We ran r²SCAN on Nb2Ru (space group P-3m1) (at 2 GPa) and found that its relative volume variation is -0.852 %.
When BaCa2SrTaNbO9 (space group P3m1) is calculated with r²SCAN, the mean electronic dielectric constant ε∞ is 3.638, the long-wavelength index of refraction (isotropic average) is 1.907 and the linear birefringence (e-ray index minus o-ray index) is -0.162.
When In4Al3As2Sb5 (space group R3m) is calculated with CAM-B3LYP, the theoretical smallest direct gap is 2.372 eV.
When ordered BaZn2Al0.5Ga0.5Pb (space group Amm2) is calculated with r²SCAN+rVV10, the theoretical band gap Eg is 0.00 eV.
When BaAg2Ge2 (I4/mmm) is measured, a = 4.58, c = 10.69 Å (ThCr2Si2 type). When BaAg2Ge2 (space group I4/mmm) is calculated with PBEsol, the a-axis length is 4.562 Å, the unit-cell edge length c is 10.63 Å, the density ρ is 7.483 g cm⁻³ and the average nearest-neighbor distance is 2.774 Å.
When TaPdGe (space group P-6m2) is calculated with WC (remark: doubtful: the cell isn't fully relaxed), the atomic volume is 15.6 Å^3/atom.
When La2S3 (phase not stated) is measured, the band gap is 2.77 eV. We ran PBEsol on La2S3 (space group R-3c) and found that its theoretical band gap Eg is 2.56 eV.
When AuSnSb (space group P3m1) (P = 6 GPa) is calculated with r²SCAN, the frequency of the lowest Γ-point optical mode (negative values denote imaginary frequencies) is 106.9 cm⁻¹.
When Ti4PdInC2 (space group P-6m2) is calculated with r²SCAN, the average DOS within approximately ±0.2 eV of the Fermi level is 0.682 states/eV per atom.
When CsKSe (space group P42/mmc) (on the lattice of CsKS) is calculated with PBEsol (remark: without LO-TO splitting), the top zone-centre optical mode is 141 cm⁻¹.
We ran PBEsol on Sr2CaCo3Si6 (space group C2/m) and found that its heat of formation is -0.56 eV per atom.
Measurements on SiO2 (P3221) find a volume of 12.57 Å³/atom (diffraction). We ran WC on beta-cristobalite SiO2 (space group I-42d) and found that its atomic volume is 15.6 Å^3/atom.